First-principles data

When sodium bismuth selenide (NaBiSe2) (R-3m, rhombohedral) is calculated with r2SCAN meta-GGA, the average volume per atom is 26.9 Å^3/atom.

Experiment gives Na4HgP2 (R-3m) a volume of 26.32 Å³/atom (diffraction). We ran DFT-LDA on sodium mercury phosphide (Na4HgP2) (R-3m, rhombohedral) and found that its average volume per atom is 24.7 Å^3/atom.

When Ti3WCo2 intermetallic (P4/mmm, tetragonal) is calculated with HSE06 hybrid DFT, the average volume per atom is 13.9 Å^3/atom.

We ran Stillinger-Weber (force field) on Hg3SSeTe (Imm2, orthorhombic) and found that its average volume per atom is 28.8 Å^3/atom.

In experiments on KZnF3 (Pm-3m) at ambient pressure, the volume is 13.29 Å³/atom (diffraction). When perovskite KZnF3 (under 20 GPa) is calculated with AFQMC, the average volume per atom is 11.3 Å^3/atom.

We ran HSE06 hybrid DFT on tungsten selenide (WSe3) (Im-3, cubic) and found that its average volume per atom is 21.8 Å^3/atom.

When francium potassium bromide (FrK4Br5) (Immm, orthorhombic) (ε_[010] = +1.2%, uniaxial) is calculated with r2SCAN meta-GGA, the average volume per atom is 40.0 Å^3/atom.

When cobalt platinum nickel silicide (CoPt2NiSi2) (R3m, rhombohedral) (biaxial ε_∥ = -0.75%, (0001) plane) is calculated with SevenNet-0 (machine-learned potential) (remark: doubtful: it relaxed to a cell whose proportions differ from the given one's by over 8%), the average volume per atom is 13.9 Å^3/atom.

As measured, unstrained SnS (Pnma) has a volume of 24.54 Å³/atom (diffraction). When alpha-SnS (biaxial ε_∥ = -3%, (001) plane) is calculated with r2SCAN meta-GGA, the average volume per atom is 25.2 Å^3/atom.

When MgAg2Al2 intermetallic (C2/m, monoclinic) (under 4.5 GPa) is calculated with r²SCAN+rVV10, the average volume per atom is 16.4 Å^3/atom.

When strontium copper iron boride (SrCuFeB2) (I-4m2, tetragonal) is calculated with r2SCAN meta-GGA, the average volume per atom is 14.2 Å^3/atom.

We ran SevenNet-l3i5 (machine-learned potential) on LaYSn2 intermetallic (Amm2, orthorhombic) and found that its average volume per atom is 30.1 Å^3/atom.

We ran HSE06 hybrid DFT on Nb2Fe intermetallic (P-3m1, trigonal) (under 2.5 GPa) and found that its average volume per atom is 15.0 Å^3/atom.

When CuAgHgSnS4 (I-4, tetragonal) (biaxial ε_∥ = +1.5%, (001) plane) is calculated with PET-MAD-S 1.6 (machine-learned potential), the average volume per atom is 23.1 Å^3/atom.

When SrSbH (P21/m, monoclinic) is calculated with DFT (PBEsol), the average volume per atom is 24.9 Å^3/atom.

When Y4Te3S4 (C2/m) is calculated with r2SCAN meta-GGA, the average volume per atom is 27.9 Å^3/atom.

We ran DFT (PBEsol) on Ge4As3P (I4mm, tetragonal) and found that its average volume per atom is 19.3 Å^3/atom.

We ran DFT (PBEsol) on lutetium scandium indium nitride (LuScIn2N4) (R-3m, rhombohedral) and found that its average volume per atom is 12.4 Å^3/atom.

When ZrCoZnIn intermetallic (F-43m, cubic) is calculated with vdW-DF3-opt1, the average volume per atom is 15.9 Å^3/atom.

We ran MACE-MPA-0 (machine-learned potential) on yttrium lutetium mercury oxide (YLuHgO2) (I4mm, tetragonal) (remark: doubtful: it relaxed to a cell whose proportions differ from the given one's by over 8%) and found that its average volume per atom is 19.3 Å^3/atom.

When La2W2O9 (P-1) is measured, the volume is 13.37 Å³/atom (293 K, diffraction). When lanthanum tungsten oxide (La2W2O9) (P-1, triclinic) is calculated with DFT (PBEsol), the average volume per atom is 13.3 Å^3/atom.

We ran BEEF-vdW on CsRbK2Cd4As4 (C2/m) (+2.4% uniaxial strain along [001]) and found that its average volume per atom is 34.6 Å^3/atom.

We ran PBEsol+D3(BJ) on cesium gold fluoride (CsAuF6) (R-3m, rhombohedral) (biaxial ε_∥ = -1%, (0001) plane) and found that its average volume per atom is 17.5 Å^3/atom.

In experiments on unstrained SiO2 (C2221), the volume is 15.08 Å³/atom (diffraction). We ran DFT (PBEsol) on orthorhombic tridymite (SiO2) (C2221) (-2% uniaxial strain along [001]) and found that its average volume per atom is 15.0 Å^3/atom.